Simulation summary

HISS gives C$_{4}$H$_{4}$O$_{2}$ in P2$_{1}$ a theoretical min. direct gap of 5.714 eV.

GW (G₀W₀@PBEsol) predicts that LaRbS₂ in R-3m has a theoretical min. direct gap of 3.999 eV.

N12-SX predicts that Y$_{4}$H$_{11}$F in Cm has a theoretical min. direct gap of 2.468 eV.

HSE06 hybrid DFT predicts that Na$_{2}$SnI$_{4}$ in Cmmm has a theoretical min. direct gap of 3.191 eV.

HSE06 hybrid DFT gives Lu$_{2}$Si$_{2}$Se$_{7}$ in C2/m a theoretical min. direct gap of 1.982 eV.

DFT-LDA predicts that ZrHf2SeS5 in Cm has a theoretical min. direct gap of 1.352 eV.

HSE06+D3 gives C$_{16}$H$_{4}$F$_{6}$P$_{2}$Se$_{2}$ in P$\bar{1}$ a theoretical min. direct gap of 2.282 eV and a m$_{h}$* (harmonic average over directions) of 2.409 m0.

B3PW91 predicts that Hg6S5Se in P31m (on the lattice of Cd6S5Se) has a theoretical min. direct gap of 0.731 eV.

DFT-LDA gives As$_{4}$Te$_{5}$ in P2$_{1}$/m (at 0.5 GPa) a theoretical min. direct gap of 0.793 eV.

Experimentally, unstrained Cu2HgSnSe4 (stannite, I-42m) has a band gap of 0.17 eV (300 K, direct). MVS gives stannite Cu$_{2}$HgSnSe$_{4}$ (+2% biaxial strain in the (001) plane) a theoretical min. direct gap of 0.203 eV.

As measured, ZnSnP14 (Pnma) has a band gap of 1.6 eV. DFT (PBEsol) predicts that ZnSnP$_{14}$ in Pnma has a theoretical min. direct gap of 0.919 eV.

HSE06 hybrid DFT gives ZnAl$_{2}$O$_{4}$ spinel (+2.4% biaxial strain in the (111) plane) a theoretical min. direct gap of 5.425 eV, a m$_{h}$* (harmonic average over directions) of 0.901 m0, an energy difference ΔE with respect to the unstrained lattice of 15.12 meV per atom and an avg. in-plane stress (+ = tension) of 10.39 GPa.

When unstrained Y2O3 (cubic bixbyite, Ia-3) is measured, the optical gap is 5.71 eV (powder, diffuse reflectance). HSE06 hybrid DFT predicts that A-type Y$_{2}$O$_{3}$ in P$\bar{3}$m1 (-3% uniaxial strain along [11-20], other dimensions held) has a theoretical min. direct gap of 6.213 eV, a m$_{h}$* (harmonic average over directions) of 0.874 m0, an energy difference ΔE with respect to the unstrained lattice of 10.98 meV per atom and a uniaxial stress (+ tensile, − compressive) of -8.629 GPa.

r2SCAN50 gives SbAlCl6 in C2/m (+1% biaxial strain in the (010) plane) a theoretical min. direct gap of 7.142 eV.

r2SCAN meta-GGA gives BaTi$_{2}$O$_{5}$ in C2/m (at 8 GPa) a theoretical min. direct gap of 2.822 eV.

r2SCAN+D3(BJ) gives C$_{3}$H$_{12}$GaN in R3m (at 8 GPa) a theoretical min. direct gap of 5.990 eV.